{"compound": "C5FeO5", "space_group": "C2/c", "experimental value": "volume = 16.01 Å³/atom (diffraction)", "method": "HSE06+D3", "volume per atom [Å³/atom]": 16}
{"compound": "A15 Cr3Pt", "experimental value": "volume = 13.03 Å³/atom (diffraction)", "method": "r2SCAN-L", "volume per atom [Å³/atom]": 13}